First-principles data

Within DFT (LDA), AuTeI in P21/c is found to have a formation energy of -0.09 eV per atom.
When Zr2Co (I4/mcm) is measured, the formation enthalpy is -79.3 kJ/mol (by direct synthesis calorimetry). Zr2Co in No. 140 was studied in rev-vdW-DF2, where its formation energy equals -0.29 eV per atom.